Simulation summary

Si2OI2 (C2/m), start: r²SCAN | G0W0@r2SCAN | lowest direct Eg^QP (G0W0 from r2SCAN): 2.06 eV | offset of the smallest direct gap above the band gap in G0W0 starting from r2SCAN: 0.08 eV
PdSeO4 (C2/c), start: r²SCAN | G0W0@r2SCAN | lowest direct Eg^QP (G0W0 from r2SCAN): 3.56 eV | offset of the smallest direct gap above the band gap in G0W0 starting from r2SCAN: 0.13 eV
KI2O5F (Pc), start: r²SCAN | G0W0@r2SCAN | lowest direct Eg^QP (G0W0 from r2SCAN): 5.57 eV | offset of the smallest direct gap above the band gap in G0W0 starting from r2SCAN: 0.07 eV
BiAlTe (R-3m), start: r²SCAN | G0W0@r2SCAN | lowest direct Eg^QP (G0W0 from r2SCAN): 0.93 eV | offset of the smallest direct gap above the band gap in G0W0 starting from r2SCAN: 0.17 eV
KP7 (P21/m), start: r²SCAN | G0W0@r2SCAN | lowest direct Eg^QP (G0W0 from r2SCAN): 2.60 eV | offset of the smallest direct gap above the band gap in G0W0 starting from r2SCAN: 0.04 eV
RbTaO2(OH)2 (P31m) | G0W0@r2SCAN | lowest direct Eg^QP (G0W0 from r2SCAN): 6.16 eV | offset of the smallest direct gap above the band gap in G0W0 starting from r2SCAN: 0.54 eV
KLaO2 (R-3m) | G0W0@r2SCAN | lowest direct Eg^QP (G0W0 from r2SCAN): 5.85 eV | offset of the smallest direct gap above the band gap in G0W0 starting from r2SCAN: 0.00 eV
CsGeI3 (R3m), start: r²SCAN | G0W0@r2SCAN | lowest direct Eg^QP (G0W0 from r2SCAN): 1.43 eV | offset of the smallest direct gap above the band gap in G0W0 starting from r2SCAN: 0.00 eV; vs experimental value: band gap 1.6 eV
ScSI (Pmmn), start: r²SCAN | G0W0@r2SCAN | lowest direct Eg^QP (G0W0 from r2SCAN): 3.54 eV | offset of the smallest direct gap above the band gap in G0W0 starting from r2SCAN: 0.09 eV
RbIrS2 (R3m), start: r²SCAN | G0W0@r2SCAN | lowest direct Eg^QP (G0W0 from r2SCAN): 2.32 eV | offset of the smallest direct gap above the band gap in G0W0 starting from r2SCAN: 0.13 eV
InAl2As3 (Imm2) | G0W0@r2SCAN | lowest direct Eg^QP (G0W0 from r2SCAN): 2.14 eV | offset of the smallest direct gap above the band gap in G0W0 starting from r2SCAN: 0.00 eV
ZnSc2S4 (Fd-3m), start: r²SCAN | G0W0@r2SCAN | lowest direct Eg^QP (G0W0 from r2SCAN): 2.08 eV | offset of the smallest direct gap above the band gap in G0W0 starting from r2SCAN: 0.00 eV; vs experimental value: band gap 2.07 eV (powder, diffuse reflectance)